Calculated properties

crystal & symmetry & system & functional & remark & computed direct gap E$_{g}$,dir [eV] & expt. \\
\hline
InGaAl2N4 & P-42m & at 5 GPa & PBE & - & 1.920 & - \\
NaC & I41/acd & - & GLLB-SC & - & 6.454 & - \\
WS$_{2}$ & - & 2D sheet, strained +2% along both in-plane axes & HSE06 & - & 1.985 & - \\
Cd$_{6}$Se$_{5}$Te & Cm, monoclinic & +0.75% equibiaxial strain in (010) & LDA & doubtful: the gap is so narrow that the bands may be crossed or inverted & 0.073 & - \\
Al$_{3}$GaN$_{4}$ & Pm$\bar{3}$m, cubic & +0.75% equibiaxial strain in (001) & HSE06@PBE & - & 3.114 & Al0.75Ga0.25N (alloy, wurtzite, P63mc): band gap 5.25 eV (film, 300 K, deep-UV photoluminescence) \\
Sr$_{2}$MgWO$_{6}$ & Fm$\bar{3}$m, cubic & - & HSE06 & - & 4.198 & Sr2MgWO6 (I4/m): optical gap 3.6 eV (at room temperature, from the onset of optical absorption) \\
GeSi$_{3}$ & R3m, rhombohedral & external pressure of 3 GPa & PBEsol & - & 1.174 & - \\
HfNiGe & F$\bar{4}$3m, cubic & +1% equibiaxial strain in (001) & PBEsol & - & 1.156 & - \\
MoO3 & - & sheet, +0.5% uniaxial strain in its plane, at right angles to a shortest lattice vector & HSE03 & - & 3.962 & - \\
Y3BiO4Se2 & Amm2 & +1% biaxial strain in the (010) plane, other dimensions held & PBE0@PBE & - & 3.669 & - \\
4H-SiC & - & -1.2% equibiaxial strain in (0001) & r2SCAN & - & 3.763 & unstrained SiC (3C, F-43m): smallest direct gap 5.8 eV (X5v-X1c critical point transition, assigned with band calculation, reflectivity) \\
AlNbO4 & P-4m2 & - & LDA & - & 2.221 & - \\
B$_{4}$NPAs$_{2}$ & R3m, rhombohedral & - & r2SCAN & doubtful: the gap is so narrow that the bands may be crossed or inverted & 0.123 & - \\
Ge$_{3}$SiO$_{8}$ & P2/m, monoclinic & +1% equibiaxial strain in (100) & r2SCAN & - & 2.897 & - \\
rock-salt LiCl & - & +4.5% biaxial (110) strain at constant perpendicular cell length & PBE+D4 & - & 5.757 & unstrained LiCl (Fm-3m): band gap 9.33 eV \\
theta-Al$_{2}$O$_{3}$ & - & -1.5% equibiaxial strain in (001) & HSE06@PBE & - & 7.029 & unstrained Al2O3 (α (corundum), R-3c): band gap 9.0 eV (approximate value) \\
GaBAs$_{2}$ & R3m, rhombohedral & - & GW (G0W0@PBE) & - & 0.919 & - \\
wurtzite ZnO & P6$_{3}$mc, hexagonal & +1% axial strain in the [0001] direction & r2SCAN & - & 1.137 & unstrained ZnO (P63mc): band gap 3.37 eV (300 K) \\
baddeleyite (ZrO$_{2}$) & - & - & HSE06@PBE & - & 5.631 & smallest direct gap 5.3 eV (monoclinic, electron energy loss spectroscopy) \\
HfGeO$_{4}$ & P$\bar{4}$m2, tetragonal & - & PBE & - & 0.959 & - \\
Sr2PdO3 & Immm & +1.5% biaxial strain in the (100) plane & GW (G0W0@PBEsol) & doubtful: the step to a band edge, which was taken from another method's bands, may not hold here & 1.763 & - \\
wurtzite CdS & - & - & PBEsol & - & 1.082 & band gap 2.41 eV (wurtzite, direct) \\
cubic diamond (C) & - & -1.5% equibiaxial strain in (001) & HSE06+D4 & - & 6.862 & unstrained C (diamond, Fd-3m): smallest direct gap 7.02 eV (single crystal, 295 K, type IIb, optical) \\
Hf$_{2}$Si$_{2}$SO$_{7}$ & Cm, monoclinic & [100]–[010] shear strain: +5.4% & HSE06@PBE & - & 5.196 & - \\